Simulation summary

Ru4Nb5Hf3 (space group I4/mmm) by v2-sregTM → density of states within about 0.4 eV of the Fermi level 0.772 states/eV per atom
Pt2GeO6 (space group C2/m) by mBEEF → computed band gap 1.9 eV
Bi3Sc4Lu2Te3 (space group C2/m) by HSE06 → computed band gap 0.0 eV
RuMgO4 (space group Pnc2), under biaxial strain of +1.6% in the (001) plane, other dimensions fixed by PBEsol (remark: without LO-TO splitting) → highest zone-center phonon frequency 698 cm-1
AlPdRh2 (space group P4/mmm) by RPA@r²SCAN → formation energy -0.5 eV/atom
filled beta-cristobalite-type TaCsN2 (space group Fd-3m) by r2SCAN → formation energy -1.1 eV/atom
C3Si7 (space group I-4m2) by PBEsol → formation energy 0.7 eV/atom
Ga2Al3N5 (space group R3m) by LDA → mean electron effective mass 0.25 m_e
IrCuSiS4 (space group Imma) by PBEsol → computed band gap 1.2 eV
V2O5 (space group P-1) by rVV10 (remark: doubtful) → computed band gap 1.7 eV; vs measured: V2O5 (orthorhombic alpha-V2O5, Pmmn): optical gap = 2.47 eV (powder, UV-Vis absorption)
Mg3Ir2Rh (space group P4/mmm) by optB88-vdW → formation energy -0.4 eV/atom
SnAuBa (space group Imm2) by HSE06 (remark: doubtful: it includes the strain energy of another functional's geometry) → formation energy -0.8 eV/atom